Calculated properties

When bulk YBi (Fm-3m) is measured, the band gap is 0 eV (metallic, no gap). Within RPBE, the (001) surface of rock-salt YBi (Fm-3m) (19.0 Å film) is found to have a calculated band-gap energy of 0.00 eV. ordered PbZr0.5Ti0.5O3 (Imm2) was studied in PBE, where its electron effective mass m* equals 0.94 m₀.